{"compound": "trigonal Mo2Ge", "space_group": "P-3m1", "method": "SevenNet-l3i5 (machine-learned potential)", "cell volume per atom [Å^3/atom]": 15.5}
{"compound": "hexagonal Be3N2 (triberyllium dinitride)", "space_group": "P6_3/mmc", "experiment": "Be3N2 (Ia-3): volume = 6.75 Å³/atom (diffraction)", "method": "r2SCAN+D4", "cell volume per atom [Å^3/atom]": 6.7}
{"compound": "tetragonal LaScOs", "space_group": "P4/nmm", "method": "PET-MAD-S 1.6 (machine-learned potential)", "remark": "doubtful: it relaxed to a cell whose proportions differ from the given one's by over 8%", "cell volume per atom [Å^3/atom]": 22.9}
{"compound": "cubic Mg2SiO4 (dimagnesium silicate)", "space_group": "Fd-3m", "system": "(001) in-plane biaxial strain of -1.2%", "experiment": "unstrained Mg2SiO4 (Fd-3m): volume = 9.36 Å³/atom (diffraction)", "method": "MACE-MPA-0+D3(BJ) (machine-learned potential)", "cell volume per atom [Å^3/atom]": 9.4}
{"compound": "ZnScGaSe2STe", "space_group": "P1", "method": "DFT-r2SCAN", "cell volume per atom [Å^3/atom]": 27.4}
{"compound": "rhombohedral Ti2InB6", "space_group": "R-3m", "method": "DFT-PBEsol", "cell volume per atom [Å^3/atom]": 9.2}
{"compound": "LuAu2GaS4", "space_group": "I-4", "method": "DFT-HSE06", "cell volume per atom [Å^3/atom]": 23.3}
{"compound": "hexagonal LiO (dilithium peroxide)", "space_group": "P-62m", "system": "external pressure of 9 GPa", "experiment": "LiO (P63/mmc) at ambient pressure: volume = 8.47 Å³/atom (diffraction)", "method": "DFT-PBEsol", "cell volume per atom [Å^3/atom]": 7.4}
{"compound": "rhombohedral HgZn4SSe4", "space_group": "R3m", "system": "(10-10) in-plane biaxial strain of -1%", "method": "CAM-B3LYP", "cell volume per atom [Å^3/atom]": 23.4}
{"compound": "Hg4SeTe3", "space_group": "P-4m2", "method": "DFT-r2SCAN", "remark": "doubtful: two programs disagree under PBEsol", "cell volume per atom [Å^3/atom]": 34.0}
{"compound": "hexagonal Zn3SiAl", "space_group": "P6_3mc", "method": "DFT-PBEsol", "cell volume per atom [Å^3/atom]": 14.8}
{"compound": "orthorhombic Mg6La4AgAu", "space_group": "Fmm2", "method": "SevenNet-l3i5 (machine-learned potential)", "remark": "doubtful: it relaxed to a cell whose proportions differ from the given one's by over 8%", "cell volume per atom [Å^3/atom]": 27.7}
{"compound": "rhombohedral Ca4N2BrI", "space_group": "R-3m", "method": "DFT (LDA)", "cell volume per atom [Å^3/atom]": 20.2}
{"compound": "orthorhombic InGa3SbAs3", "space_group": "Amm2", "system": "external pressure of 0.5 GPa", "method": "DFT-r2SCAN", "cell volume per atom [Å^3/atom]": 25.4}
{"compound": "tetragonal AgIn3Sb2Te2", "space_group": "P-4m2", "system": "(001) in-plane biaxial strain of +2%", "method": "optB88-vdW", "cell volume per atom [Å^3/atom]": 36.9}
{"compound": "tetragonal Ga2Al4P3Bi3", "space_group": "P-4m2", "method": "DFT-r2SCAN", "cell volume per atom [Å^3/atom]": 25.7}
{"compound": "Cs2PdH6", "space_group": "Fm-3m", "method": "DFT-r2SCAN", "cell volume per atom [Å^3/atom]": 20.3}
{"compound": "zinc-blende cadmium monosulfide", "space_group": "F-43m", "system": "under uniaxial strain of +2% in the [110] direction", "experiment": "unstrained CdS (F-43m): volume = 24.81 Å³/atom (diffraction)", "method": "DFT-r2SCAN", "cell volume per atom [Å^3/atom]": 25.6}
{"compound": "monoclinic In2Ga2TeSe5", "space_group": "Cm", "method": "PET-OMat-S+D3(BJ) (machine-learned potential)", "cell volume per atom [Å^3/atom]": 26.6}
{"compound": "orthorhombic CaAuLi", "space_group": "Imm2", "system": "external pressure of 4.5 GPa", "method": "DFT-HSE06", "cell volume per atom [Å^3/atom]": 20.4}
{"compound": "monoclinic SrS2 (strontium disulfide)", "space_group": "C2/c", "method": "DFT-PBEsol", "cell volume per atom [Å^3/atom]": 24.5}
{"compound": "hexagonal MgCN2 (magnesium carbodiimide)", "space_group": "P6_3/mmc", "method": "DFT (LDA)", "cell volume per atom [Å^3/atom]": 10.4}
{"compound": "rhombohedral Cd2Zn5STe6", "space_group": "R3m", "method": "DFT-r2SCAN", "cell volume per atom [Å^3/atom]": 29.0}
{"compound": "orthorhombic Na2GeBr2Cl2", "space_group": "Cmmm", "system": "under uniaxial strain of +3% in the [010] direction", "method": "rev-vdW-DF2", "cell volume per atom [Å^3/atom]": 27.2}
{"compound": "rhombohedral Mg2Cd5STe6", "space_group": "R3m", "system": "(0001) in-plane biaxial strain of +2.4%", "method": "DFT-HSE06", "cell volume per atom [Å^3/atom]": 34.3}
{"compound": "Y3Pd2Zn", "space_group": "P4/mmm", "method": "PET-OMat-S (machine-learned potential)", "cell volume per atom [Å^3/atom]": 22.1}
{"compound": "tetragonal Ba5Se4Te", "space_group": "I4/m", "method": "DFT-HSE06", "cell volume per atom [Å^3/atom]": 38.0}
{"compound": "cubic AlNbO4 (aluminum orthoniobate)", "space_group": "F-43m", "method": "MACE-MPA-0 (machine-learned potential)", "cell volume per atom [Å^3/atom]": 24.4}
{"compound": "EuPtAgGe2", "space_group": "I-4m2", "method": "PBEsol+U", "remark": "not the ground state", "cell volume per atom [Å^3/atom]": 19.8}
{"compound": "CaHOBr", "space_group": "P63mc", "method": "SevenNet-l3i5 (machine-learned potential)", "cell volume per atom [Å^3/atom]": 17.9}
{"compound": "NbAuAl", "space_group": "I4mm", "method": "WC", "cell volume per atom [Å^3/atom]": 16.5}
{"compound": "TiP-type zirconium monoarsenide", "system": "P63/mmc before relaxation", "experiment": "volume = 20.16 Å³/atom (diffraction)", "method": "DFT (LDA)", "cell volume per atom [Å^3/atom]": 19.4}